Calculated properties

With PET-MAD-S 1.6 (machine-learned potential), we obtain for tetragonal ScPt2Cd [#123] (remark: without LO-TO splitting) a maximum zone-center phonon frequency (no LO-TO splitting) of 214 1/cm.
Calculations on hexagonal ZnSe [#186] with DFT (r2SCAN) (remark: without LO-TO splitting) yield a maximum zone-center phonon frequency (no LO-TO splitting) of 247 1/cm. As measured, ZnSe (zinc blende, F-43m) has a highest zone-centre phonon of 205 cm⁻¹ (powder, 300 K, Raman scattering).
With DFT (r2SCAN), we obtain for InAlO3 [R3c] (-2% biaxial strain in the (10-10) plane) (remark: without LO-TO splitting) a maximum zone-center phonon frequency (no LO-TO splitting) of 728 1/cm.
Calculations on Ba2Ag2ZnO2S2 [I4/mmm] with SevenNet-0+D3(BJ) (machine-learned potential) (remark: without LO-TO splitting) yield a maximum zone-center phonon frequency (no LO-TO splitting) of 383 1/cm.
With PET-OMat-S (machine-learned potential), we obtain for triclinic Os2As2TeSe [#2] (remark: without LO-TO splitting) a maximum zone-center phonon frequency (no LO-TO splitting) of 309 1/cm.
With hybrid DFT (HSE06), we obtain for tetragonal Ca2ScPd4Ge3 [#115] (remark: without LO-TO splitting) a maximum zone-center phonon frequency (no LO-TO splitting) of 246 1/cm.
With DFT (r2SCAN), we obtain for CaGdPTe [R3m] (remark: without LO-TO splitting) a maximum zone-center phonon frequency (no LO-TO splitting) of 248 1/cm.
Calculations on rhombohedral TaMo2C2 [#166] with DFT-PBEsol (remark: without LO-TO splitting) yield a maximum zone-center phonon frequency (no LO-TO splitting) of 689 1/cm.
With SevenNet-l3i5 (machine-learned potential), we obtain for rhombohedral MgHg3S2Se2 [#166] (remark: without LO-TO splitting) a maximum zone-center phonon frequency (no LO-TO splitting) of 224 1/cm.
With DFT-PBEsol, we obtain for cubic Cs2PbF6 [#225] (remark: without LO-TO splitting) a maximum zone-center phonon frequency (no LO-TO splitting) of 490 1/cm.
Calculations on trigonal Cu2HfP2 [#164] (ε_biax = -1% in the (0001) plane) with DFT-PBEsol (remark: without LO-TO splitting) yield a maximum zone-center phonon frequency (no LO-TO splitting) of 361 1/cm.
Calculations on tetragonal HfFe2Pd9 [#123] with PET-OMat-S (machine-learned potential) (remark: without LO-TO splitting) yield a maximum zone-center phonon frequency (no LO-TO splitting) of 204 1/cm.